crystal  symmetry  system  method  remark  result  lab value
PtTe  R-3m, rhombohedral  -  optB88-vdW  -  computed band gap 0.0 eV  band gap = 0 eV (a metal, no gap)
Si5GeP8  Cc, monoclinic  -  PET-MAD-S 1.6 (machine-learned potential)  -  bulk modulus 63 GPa  -
L12 Pt3Sc  -  -  DFT-LDA  -  density of states within about 0.2 eV of the Fermi level 0.674 states/eV per atom; mean Fermi velocity 3.940 10⁵ m/s  -
TiSiC2  P3m1, trigonal  -  PET-OMat-S (machine-learned potential)  -  elastic constant C44 26.46 GPa; Poisson's ratio (Hill average) 0.335; longitudinal speed of sound in a polycrystal 8.627 km/s; transverse speed of sound in a polycrystal 4.295 km/s; elastic Debye temperature 628.9 K  -
ZnNi2O4  Cmcm  -  DFT-LDA  not the ground state; doubtful  volume 8 Å³/atom  -
Bi2Mg2Sr  P-3m1, trigonal  -  PET-OMAD-S+D3(BJ) (machine-learned potential)  -  volume 30 Å³/atom  -
Al3Sc4N7  R-3m, rhombohedral  +2% biaxial strain in the (0001) plane  r2SCAN meta-GGA  -  strain normal to the (0001) plane -0.677 %  -
GaScN2  P-4m2, tetragonal  -  DFT-LDA  -  hole mass (harmonic mean over directions) 1.211 m_e  -
BaCaTi2O6  P4/mmm  P4/mmm order with 33% unlike pairs  DFT (PBEsol)  -  volume 12 Å³/atom  -
Mn3Fe4Co  C2/m  +2% uniaxial strain along [100]  DFT (PBEsol)  doubtful  density of states within about 0.2 eV of the Fermi level 0.986 states/eV per atom; spin polarisation near the Fermi level 44.50 %; largest spin moment on one atom 2.382 μB; energy relative to the unstrained cell 4.158 meV/atom; uniaxial stress, positive in tension 6.153 GPa  -
AlGaPSb  P3m1, trigonal  -  PET-OMat-S (machine-learned potential)  without LO-TO splitting  highest zone-center phonon 407 cm-1  -
LiZn5O3F5  R3m  -  DFT-LDA  -  computed band gap 1.8 eV  -
BiTeI  -  2D form  PW91  doubtful  ionization potential 5.7 eV  -
InBi2SbTe6  -  2D form  DFT (PBE)  -  electron effective mass 0.26 m_e  -
CuO  -  2D form  DFT (PBE)  -  formation energy -0.4 eV/atom  -
AuCu2  P-3m1  -3% uniaxial strain along [0001]  PET-OMAD-S (machine-learned potential)  without LO-TO splitting  highest zone-center phonon 253 cm-1  -
Zn5Mg3O8  Pm, monoclinic  -  DFT (PBEsol)  -  lattice constant a 7.639 Å; lattice constant b 3.262 Å; lattice constant c 7.640 Å; density 4.620 g/cm³; mean distance to the nearest neighbour 1.969 Å; β of the conventional cell 94.74 °  -
Ba2SiN2Cl2  C2/m, monoclinic  at 2 GPa  r2SCAN+rVV10  -  volume 25 Å³/atom  -
MnFeSi  P63/mmc  -  MACE-MPA-0 (machine-learned potential)  without LO-TO splitting  highest zone-center phonon 331 cm-1  -
GaAl2As3  P3m1  -2.4% biaxial strain in the (0001) plane  PET-MAD-S 1.6+D3(BJ) (machine-learned potential)  -  volume 22 Å³/atom  -
Cu5S4Se  R3m  -  DFT (PBEsol)  -  density 5.004 g/cm³; mean distance to the nearest neighbour 2.227 Å; lattice constant a 3.620 Å; lattice constant c 46.05 Å; mean distance from the Cu site to its 4 nearest neighbours 2.248 Å  -
Ta2Ti3  P3m1, trigonal  -  EAM (force field)  without LO-TO splitting  highest zone-center phonon 271 cm-1  -
Al2Ga3N2Sb3  R3m, rhombohedral  -  DFT (PBE)  -  volume 21 Å³/atom  -
SnSi3CGe3  Pmm2, orthorhombic  -3.6% biaxial strain in the (001) plane, other dimensions held  r2SCAN meta-GGA  -  mean distance to the nearest neighbour 2.166 Å; shortest distance from Sn to its first shell of neighbours 2.487 Å; longest distance from Sn to its first shell of neighbours 2.541 Å  -